| formula | symmetry | case | method | remark | result | experiment |
|---|---|---|---|---|---|---|
| BF2 | P21/c, No. 14 | at 1 GPa | HSE06+BSE | - | Eb^exc of the direct-exciton ground state 3.371 eV; excitation energy of the lowest-lying bright excitonic state 3.502 eV; refractive index n at 589 nm with electron-hole interaction 1.504 | - |
| Pd3Co | P63/mmc | +1.5% biaxial strain in the (0001) plane, other dimensions held | r2SCAN | - | magnetic moment per atom 0.8 μB per atom | unstrained Pd3Co (phase not stated): saturation moment per atom 0.85 μB (extrapolated to 0 K and infinite field, magnetic induction) |
| S | P21/c | +1% biaxial strain in the (010) plane | r2SCAN+D3(BJ) | doubtful | effective mass of electrons 1.60 m_e | - |
| Pd8Sn3 | C2/m | +4.5% uniaxial strain along [100] | r2SCAN+D3(BJ)-ATM | - | V/N 16 Å3/atom | - |
| H5NCl2 | Imm2 | +5.4% shear strain between [010] and [001] | DD-RSH-CAM | - | calculated E_gap 9.1 eV | - |
| RhCd3Cu4 | I4/mmm | - | PBEsol+DMFT | - | long-time d-shell moment in the paramagnet (maximum over sites) 0.064 μB; maximum instantaneous local moment of a d shell 1.046 μB; QP mass enhancement 1.056 | - |
| Hf2MoSiC4 | P3m1 | P3m1 order with 30% unlike pairs | SOGGA11 | doubtful: it includes the strain energy of another functional's geometry | E_f -0.2 eV per atom | - |
| SrSb4 | P21/c | - | PET-MAD-S 1.6 (machine-learned potential) | without LO-TO splitting | top zone-centre optical mode 184 cm^-1 | - |
| MgCaTeSO8 | P3m1, No. 156 | - | r2SCAN | doubtful | hole effective mass (harmonic mean over directions) 4.251 m_e | - |
| SrGeF | R-3m, No. 166 | +4.5% shear strain between [1-100] and [11-20] | HSE06 | - | calculated E_gap 1.0 eV | - |
| monoclinic HfO2 | P21/c | -2.25% biaxial strain in the (001) plane | PBEsol | - | lattice parameter a 4.963 Å; length of lattice vector b 5.041 Å; c 5.355 Å; crystal density 10.57 g/cm^3; mean nearest-neighbor separation 2.033 Å; minimum first-shell coordination distance d_min of Hf 1.997 Å | HfO2 (P21/c): a = 5.116, b = 5.172, c = 5.295 Å (on the paper's own axes); unstrained HfO2 (monoclinic, P21/c): density 10.05 g/cm³ |
| GaAlNb6C2 | Amm2, No. 38 | +3% biaxial strain in the (010) plane | r2SCAN | - | d_max from Nb to its first coordination shell 2.238 Å; (010) out-of-plane strain -3.041 % | - |
| Be4RbAs3 | P4/mmm, No. 123 | on the lattice of CsBe4As3 | HSE06 | - | effective mass of electrons 0.38 m_e | - |
| chalcopyrite InCuS2 | - | at 3 GPa | r2SCAN | - | V/N 20 Å3/atom | InCuS2 (I-42d) at ambient pressure: volume 21.04 Å³/atom (diffraction) |
| Ge3SeTe2 | P-3m1 | - | r2SCAN | - | lattice parameter a 4.144 Å; c 10.10 Å; crystal density 6.104 g/cm^3; mean nearest-neighbor separation 2.906 Å | - |
| CuNbO3 | C2/m | - | HSE06 | - | V/N 14 Å3/atom | volume 13.54 Å³/atom (diffraction) |
| Cu2BeGeTe4 | I-4, No. 82 | - | HSE06 | - | calculated minimum direct band gap 1.133 eV | - |
| SnB2VO6 | R-3, No. 148 | - | PBEsol+DMFT | - | long-time d-shell moment in the paramagnet (maximum over sites) 0.996 μB; maximum instantaneous local moment of a d shell 1.527 μB | - |
| Al5P2AsSb2 | I-4m2 | - | PBEsol | - | lowest q = 0 optical phonon frequency ν_opt (minus sign if imaginary) 50.74 cm^-1 | - |
| B6As5Sb | Pm, No. 6 | - | PBEsol | - | strong optical absorption onset E_onset at 10 μm⁻¹ 3.137 eV; optical reflectivity at a wavelength of 589 nm 31.56 %; index of refraction n for 589 nm light 3.564; absorption index k at 589 nm 0.007; index of refraction n for 193 nm light 2.050; absorption index k at 193 nm 3.402 | - |
| K3Mg2F7 | I4/mmm | -3% biaxial strain in the (001) plane, other dimensions held | r2SCAN | - | calculated minimum direct band gap 8.312 eV | - |
| VCa2O4 | Pbam, No. 55 | spins ferromagnetic | LDA+U | - | magnetic moment per atom 0.1 μB per atom | - |
| Cd2BaRb2S4 | C2/m, No. 12 | - | r2SCAN | doubtful | hole effective mass (harmonic mean over directions) 1.374 m_e | - |
| InFe2Si | P4/mmm, No. 123 | spins ferromagnetic | HSE06 | doubtful: it includes the strain energy of another functional's geometry | E_f 0.3 eV per atom | - |
| GaLaH4F2 | I4/mmm, No. 139 | - | SevenNet-0 (machine-learned potential) | - | VRH shear modulus G 13.71 GPa; polycrystalline Young's modulus (Hill) 34.34 GPa; stiffness matrix element C11 33.76 GPa; stiffness matrix element C12 22.33 GPa; stiffness matrix element C13 -5.92 GPa; stiffness matrix element C33 134.8 GPa | - |
| ScGe3BiTe6 | R3m, No. 160 | at 6 GPa | r2SCAN+rVV10 | - | lattice parameter a 4.041 Å; c 60.93 Å; crystal density 7.154 g/cm^3; mean nearest-neighbor separation 2.816 Å; minimum first-shell coordination distance d_min of Ge 2.725 Å; d_max from Ge to its first coordination shell 2.760 Å | - |
| GaPd2Ti2Sb | Ama2, No. 40 | at 10 GPa | PBEsol | doubtful | effective mass of electrons 0.99 m_e | - |
| CrAs2Se6 | R3 | +0.8% biaxial strain in the (0001) plane | rev-vdW-DF2 | - | (0001) out-of-plane strain -0.383 % | - |
| Cu2Ag2Ni3 | C2/m, No. 12 | - | PBEsol | - | density of states within about 0.2 eV of the Fermi energy 0.846 states/eV per atom; spin polarization P close to the Fermi level -48.44 %; max. atomic spin moment ms 0.427 μB | - |
| Mn2CaSb2 | P-3m1, No. 164 | on the lattice of CaMn2Bi2 | PBEsol | - | density of states within about 0.2 eV of the Fermi energy 1.183 states/eV per atom; spin polarization P close to the Fermi level -47.76 %; max. atomic spin moment ms 3.873 μB; magnetocrystalline anisotropy energy (MAE, easy axis positive) -0.141 meV per atom; Ku -0.851 MJ/m³; orbital magnetic moment of the most magnetic element 0.035 μB | Mn2CaSb2 (P-3m1): ordered moment 3.38 μB (for Mn, by neutron diffraction, on a powder, where another study found 2.8 μB) |
| CoTa | P4/nmm, No. 129 | - | WC | - | magnetic moment per atom 0.4 μB per atom | - |
| Ni3Mn3Fe | R3m, No. 160 | +0.8% uniaxial strain along [0001] | r2SCAN | - | V/N 10 Å3/atom | - |